selenious anhydride in Pmc2_1 was studied in HSE06+D3, where its volume equals 14.8 Å³/atom. In experiments on SeO2 (P42/mbc), the volume is 14.75 Å³/atom (286 K, diffraction).